Simulation summary

Crystal  Space group  System  Theory  Remark  Result  experiment
NaNbO3  R3m  -0.75% biaxial strain in the (0001) plane  PW91  -  energy relative to the unstrained cell 1.176 meV/atom; mean in-plane stress, positive in tension -1.965 GPa  -
MoTiSi2  Pmm2  -  DFT (PBE)  -  density of states within about 0.2 eV of the Fermi level 0.461 states/eV per atom; mean Fermi velocity 5.138 10⁵ m/s  -
Hg4CdS5  R3m  -  MACE-MPA-0 (machine-learned potential)  -  lowest optical phonon at the zone centre (negative if imaginary) 19.62 cm⁻¹  -
Ni3PtGe2Si2  Pm  +3.6% (100) biaxial strain  PET-OMat-S (machine-learned potential)  -  volume 14.2 Å³ per atom  -
TiCoCuAl  P4mm  -  DFT (PBE)  -  density of states within about 0.2 eV of the Fermi level 0.714 states/eV per atom; mean Fermi velocity 2.940 10⁵ m/s  -
Zr4HfC2N3  R-3m  -  TPSS  doubtful: it includes the strain energy of another functional's geometry  formation energy -1.57 eV per atom  -
Ru6MoW  P-6m2  -  DFT (PBE)  -  volume 14.3 Å³ per atom  -
SiGe  Pmma  under uniaxial strain of +3.6% in the [001] direction, other dimensions fixed  DFT (PBE)  without LO-TO splitting  highest zone-center phonon 444 cm⁻¹  Si0.5Ge0.5 (diamond-type random alloy, Fd-3m): highest zone-centre phonon = 490 cm⁻¹ (film, 300 K, Raman scattering)
B2 AlCo  Pm-3m  -  AM05  -  density of states within about 0.2 eV of the Fermi level 0.423 states/eV per atom; mean Fermi velocity 3.282 10⁵ m/s  -
Sn2ZrTiO6  Amm2  -  DFT-LDA  doubtful: it includes the strain energy of another functional's geometry  formation energy -2.65 eV per atom  -
PbGePBr  Pmn21  +2% (010) biaxial strain  rev-vdW-DF2  -  lattice constant a 3.948 Å; lattice constant b 11.30 Å; lattice constant c 4.711 Å; density 6.175 g/cm³; mean distance to the nearest neighbour 2.657 Å; shortest distance from P to its first shell of neighbours 2.394 Å  -
Ge3C  P21/m  -  vdW-DF-cx  -  density of states within about 0.2 eV of the Fermi level 0.174 states/eV per atom  -
defect chalcopyrite CdGa2Se4  I-4  +3% biaxial strain in the (001) plane  DFT-LDA  -  theoretical band gap 1.16 eV  unstrained CdGa2Se4 (I-4): band gap = 2.43 eV
La3Si2  P4/mbm  -2.4% biaxial (001) strain at constant perpendicular cell length  DFT (PBEsol)  -  density of states within about 0.2 eV of the Fermi level 1.105 states/eV per atom  -
InGaN2  P3m1  P3m1 order with 25% unlike pairs  GFN1-xTB (tight binding)  -  volume 15.0 Å³ per atom  -
AlIn3SbAs3  P3m1  -  r2SCAN meta-GGA  without LO-TO splitting  highest zone-center phonon 314 cm⁻¹  -